Computed values

Compound; Space group; Case; Theory; Remark; Atomic volume [Å^3/atom]; observed
SrOBr; C2/m; external pressure of 1.5 GPa; r2SCAN+D3(BJ); -; 22; -
NbO; Pm-3m; external pressure of 5 GPa; r2SCAN+D3(BJ); -; 12; NbO (Pm-3m) at ambient pressure: volume 12.44 Å³/atom (diffraction)
Ca2PtInN; P4/mmm; -; PET-OMat-S (machine-learned potential); -; 21; -
CdHg2ZnTe4; P3m1; -; DFT (PBEsol); -; 33; -
LiNiP; P4/nmm; -; revTPSS; doubtful: the cell isn't fully relaxed; 13; -
NiB4; R-3m; -; MACE-MPA-0 (machine-learned potential); -; 7; -
WCu5; P-62m; -; HSE06 hybrid DFT; -; 13; -
CaAg2Zn2; I4/mmm; -; DFT (PBEsol); -; 19; -